Crystal  Symmetry  Case  Functional  Remark  Result  measured
ordered Ga₀.₃₇₅Al₀.₆₂₅N  P3m1, no. 156  P3m1 atomic arrangement with 38% mixed pairs  GGA-PBEsol  -  V/N 11 A^3/atom  -
T1-phase NaNbO₃  Cmcm, no. 63  -  PET-MAD-S 1.6 (machine-learned potential)  -  V/N 12 A^3/atom  NaNbO3 (Pbcm): volume = 11.89 Å³/atom (diffraction)
LiNa₂Ni₃O₆  P-1, no. 2  -  PET-OMat-S (machine-learned potential)  -  V/N 10 A^3/atom  -
Ti2VCu3  P3m1  at 2 GPa  LDA  -  volume strain ε_V -1.257 %  -
BiLuO₆Sc₂  P4/mmm, no. 123  cell parameters taken from LuBiAl₂O₆  LDA  -  electron effective mass 0.71 m_0  -
ordered Hg₀.₅Zn₀.₅S  R3m, no. 160  (0001)-plane biaxial strain: +1%  HSE06@PBE  -  calculated VBM–CBM gap 1.3 eV  -
AsClGa₂  Pmn2₁, no. 31  (001)-plane biaxial strain: -2%  GGA-PBEsol  doubtful  electron effective mass 0.49 m_0  -
2H delafossite CuGaO₂  -  (0001)-plane biaxial strain: -1.5%  WC  -  strain energy 4.276 meV atom⁻¹; mean biaxial stress (tension positive) -4.463 GPa  -
Hf₂O₆Zr  C222, no. 21  -  GGA-PBEsol  doubtful  hole conductivity effective mass (directional harmonic mean) 2.046 m_0  -
BaHf₂O₆Pb  Cm, no. 8  -  r²SCAN  -  electron effective mass 0.92 m_0  -
B₂Ir₃Zr  P6/mmm, no. 191  -  LDA  -  calculated VBM–CBM gap 0.0 eV  -
Al₃C₅Hf₃  P6₃/mmc, no. 194  external pressure of 4 GPa  GGA-PBE  -  volume strain ε_V -1.885 %  -
MnPt6Ni5  P4/mmm  +1% biaxial strain in the (001) plane  GGA-PBE  -  lattice parameter along the a axis 2.765 angstrom; unit-cell edge length c 21.55 angstrom; density 15.31 g/cm^3; mean nearest-neighbor separation 2.648 angstrom; d_min(Mn–first shell) 2.713 angstrom; longest Mn bond length in the first coordination shell 2.765 angstrom  -
InGaAlP3  P3m1  -  LAK  doubtful  electron effective mass 0.18 m_0  -
Fe₂Ni₅Pt  Pmmm, no. 47  -  PET-OMat-S (machine-learned potential)  -  VRH shear modulus G 92.71 GPa; Young's modulus E in the Hill approximation 235.7 GPa; VRH Poisson's ratio 0.271; polycrystalline longitudinal sound velocity 5.273 km s⁻¹; aggregate shear-wave velocity V_S 2.954 km s⁻¹; Debye temperature derived from elastic moduli 430.9 K  -
ordered Mg₀.₂₅Zn₀.₇₅O  P3m1, no. 156  +3% uniaxial strain parallel to [0001]  GGA-PBEsol  without LO-TO splitting  highest Γ-point phonon frequency 584 cm-1  -